Simulation summary

At the GFN1-xTB (tight binding) level, tetragonal GeSi₃ (P4̄m2) ((100) biaxial strain, ε∥ = +3%, ε⊥ = 0) (remark: without LO-TO splitting) shows a highest-frequency Γ mode without LO–TO splitting of 394 cm^-1. When Si0.75Ge0.25 (diamond-type random alloy, Fd-3m) is measured, the highest zone-centre phonon is 502 cm⁻¹ (film, 300 K, Raman scattering).

At the PET-MAD-S 1.6 (machine-learned potential) level, tetragonal CuS (P4₂/mmc) (under 20 GPa) (remark: without LO-TO splitting) shows a highest-frequency Γ mode without LO–TO splitting of 450 cm^-1. As measured, CuS (P63/mmc) has a highest zone-centre phonon of 475 cm⁻¹ (film, Raman spectroscopy).

According to MACE-MPA-0 (machine-learned potential), monoclinic Ga₃B₃N₅As (Cm) (remark: without LO-TO splitting) has a highest-frequency Γ mode without LO–TO splitting of 1187 cm^-1.

According to MACE-MPA-0+D3(BJ) (machine-learned potential), KNbSe3 (R3m) (remark: without LO-TO splitting) has a highest-frequency Γ mode without LO–TO splitting of 220 cm^-1.